First-principles data

## 15R-ZnS (R3m), -2.4% uniaxial strain along [11-20]
PET-OMat-S (machine-learned potential) results
V/N: 20 Å³/atom
observed: unstrained ZnS (15-layer polytype, R3m): volume 19.85 Å³/atom (diffraction)